Calculated properties

Calculations on trigonal Ga2AlAs2Sb (P3m1) with DFT (r2SCAN) yield a minimum optical phonon frequency ω_min at the Γ point (imaginary modes negative) of 50.60 1/cm.
Calculations on monoclinic HfZrS2Se2 (Pm) with r2SCAN+rVV10 yield a calculated minimum direct band gap of 1.081 eV.
With DFT (PBE), we obtain for monoclinic Nb3MoSi4 (Pm) a density of states N(E) averaged over approximately E_F ± 0.2 eV of 0.599 states/eV per atom.
With DFT (LDA), we obtain for orthorhombic LuHf2NbO8 (Cmm2) a calculated minimum direct band gap of 2.739 eV.
With hybrid DFT (HSE06), we obtain for a two-dimensional crystal of GeBi2Te4 (biaxially strained in plane by +2%) (remark: doubtful) an ionization potential of 5.64 eV.
With DFT (PBEsol), we obtain for a two-dimensional crystal of boron antimonide (BSb) a minimum optical phonon frequency ω_min at the Γ point (imaginary modes negative) of 101.2 1/cm.
Calculations on monoclinic HgZn3S3Te (Cm) (-1.5% uniaxial strain parallel to [001]) with Stillinger-Weber (force field) yield a volume per atom of 23.0 Å3/atom.
Calculations on Hf3ZrSe6Te2 (Pm) with PBE+D3(BJ) yield an a-axis length of 6.509 angstrom, a lattice parameter b of 3.756 angstrom, a lattice constant c of 12.55 angstrom, a density ρ of 7.339 g/cm^3, a mean nearest-neighbor separation of 2.698 angstrom and a β (conventional cell) of 90.27 deg.
With MACE-MPA-0 (machine-learned potential), we obtain for rhombohedral WCu5 (R-3c) (remark: without LO-TO splitting) an ω_max(Γ) of 222 1/cm.
Calculations on CsCl-type VMn with WC yield a bulk modulus B of 272 GPa.
Calculations on tetragonal Y2PdInGe4 (P4/mmm) with DFT (PBEsol) yield a density of states N(E) averaged over approximately E_F ± 0.2 eV of 0.468 states/eV per atom.
With vdW-DF-cx, we obtain for trigonal zirconium disulfide (ZrS2) (P-3m1) (in the TiS2 lattice) (remark: without LO-TO splitting) an ω_max(Γ) of 378 1/cm. In experiments on unstrained ZrS2 (1T trigonal (phase I), P-3m1), the highest zone-centre phonon is 332.7 cm⁻¹ (powder, Raman scattering).
With PET-OMat-S+D3(BJ) (machine-learned potential), we obtain for monoclinic WMo2S4Se2 (Cm) (+0.75% uniaxial strain parallel to [010]) an energy relative to the unstrained structure of 0.592 meV atom⁻¹ and a σ (uniaxial, tension positive) of 1.363 GPa.
With DFT (PBEsol), we obtain for CaF2 (Fm-3m) a volume per atom of 13.4 Å3/atom. Measurements on it find a volume of 13.50 Å³/atom (100 K, diffraction).
Calculations on cubic zinc phosphide (Zn3P2) (Pn-3m) with DFT (r2SCAN) yield an a-axis length of 5.647 angstrom, a density ρ of 4.760 g/cm^3 and a mean nearest-neighbor separation of 2.445 angstrom. Experiment gives Zn3P2 (tetragonal D5_9 type, P42/nmc) a density of 4.55 g/cm³.
With rev-vdW-DF2, we obtain for tetragonal ordered MnSe0.25Te0.75 (P4mm) ((001) in-plane biaxial strain of -1%) an a-axis length of 4.023 angstrom, a lattice constant c of 12.16 angstrom, a density ρ of 5.753 g/cm^3, a mean nearest-neighbor separation of 2.582 angstrom, a minimum first-shell coordination distance d_min of Te of 2.647 angstrom and a distance from tellurium to the furthest atom in its first coordination sphere of 2.651 angstrom.
With DFT (PBE), we obtain for alpha-ThSi2-type LaSi2 (I41/amd) a density of states N(E) averaged over approximately E_F ± 0.2 eV of 0.494 states/eV per atom.
Calculations on PbSnTe2 (Pmma) (+0.5% biaxial strain in the (001) plane) with DFT (r2SCAN) (remark: doubtful) yield a density of states N(E) averaged over approximately E_F ± 0.2 eV of 0.064 states/eV per atom.
Calculations on rhombohedral BaB2CrO6 (R-3) with PBE+U yield an a-axis length of 5.031 angstrom and a lattice constant c of 17.00 angstrom.
Calculations on a two-dimensional crystal of ordered GaTe0.5Se0.5 with GLLB-SC yield a harmonic mean of the directional hole effective masses of 0.209 m_0.
Calculations on monoclinic ordered Sn0.5Ge0.5Se2 (P2/m) ((100) in-plane biaxial strain of +3%) with vdW-DF-cx yield a density of states N(E) averaged over approximately E_F ± 0.2 eV of 0.253 states/eV per atom.
With PET-MAD-S 1.6+D3(BJ) (machine-learned potential), we obtain for zinc-blende Sn0.5Si0.5 ((111) in-plane biaxial strain of -3%) a volume per atom of 25.9 Å3/atom.
Calculations on orthorhombic K2NaGaP2 (Ibam) (+1.5% uniaxial strain parallel to [010]) with DFT (PBE) yield a calculated VBM–CBM gap of 1.26 eV.
With PW91, we obtain for a two-dimensional crystal of PbSnCl4 (uniaxial strain of +4% parallel to the shortest primitive vector, no Poisson relaxation) a calculated minimum direct band gap of 2.929 eV.